Calculated properties

Sc4Bi3Se (Cmmm, No. 65) by PBEsol + spin-orbit coupling → ρa(300 K) 39 micro-ohm cm, resistivity ρb at T = 300 K 33 micro-ohm cm, electrical resistivity along the c axis at 300 K 35 micro-ohm cm
ScTe (P63/mmc) by r2SCAN → ρa(300 K) 68 micro-ohm cm, electrical resistivity along the c axis at 300 K 140 micro-ohm cm
YRh4Ge2 (Pnma, No. 62) by PBEsol → ρa(300 K) 130 micro-ohm cm, resistivity ρb at T = 300 K 43 micro-ohm cm, electrical resistivity along the c axis at 300 K 110 micro-ohm cm
Sr3Rh8B6 (Fmmm, No. 69) by r2SCAN → ρa(300 K) 22 micro-ohm cm, resistivity ρb at T = 300 K 20 micro-ohm cm, electrical resistivity along the c axis at 300 K 31 micro-ohm cm
Hf2NbTe2 (I4/mmm, No. 139) by PBEsol + spin-orbit coupling → ρa(300 K) 24 micro-ohm cm, electrical resistivity along the c axis at 300 K 78 micro-ohm cm
HfCuSn (P6_3mc, No. 186) by r2SCAN → ρa(300 K) 62 micro-ohm cm, electrical resistivity along the c axis at 300 K 16 micro-ohm cm
Ir2Si (Pnma, No. 62) by PBEsol + spin-orbit coupling → ρa(300 K) 58 micro-ohm cm, resistivity ρb at T = 300 K 56 micro-ohm cm, electrical resistivity along the c axis at 300 K 99 micro-ohm cm
Ir (P6_3/mmc, No. 194) by PBEsol + spin-orbit coupling → ρa(300 K) 8.8 micro-ohm cm, electrical resistivity along the c axis at 300 K 11 micro-ohm cm [observed: Ir (Fm-3m): resistivity 5.3 μΩ cm (298 K, near room temperature), resistivity 5.3 μΩ cm (293 K)]
ScS (P6_3/mmc, No. 194) by r2SCAN → ρa(300 K) 37 micro-ohm cm, electrical resistivity along the c axis at 300 K 110 micro-ohm cm [observed: ScS (Fm-3m): resistivity 20 μΩ cm (300 K)]
Sc3As2Se (Immm) by r2SCAN → ρa(300 K) 17 micro-ohm cm, resistivity ρb at T = 300 K 16 micro-ohm cm, electrical resistivity along the c axis at 300 K 17 micro-ohm cm
Mo2C (P-31m, No. 162) by r2SCAN → ρa(300 K) 48 micro-ohm cm, electrical resistivity along the c axis at 300 K 50 micro-ohm cm [observed: Mo2C (hexagonal, P63/mmc): resistivity 41 μΩ cm (single crystal, along c, approximate, annealed at 2200 C for 4 h); Mo2C (phase not stated): resistivity 71 μΩ cm]
BaNiSn3 (I4mm, No. 107) by r2SCAN → ρa(300 K) 19 micro-ohm cm, electrical resistivity along the c axis at 300 K 27 micro-ohm cm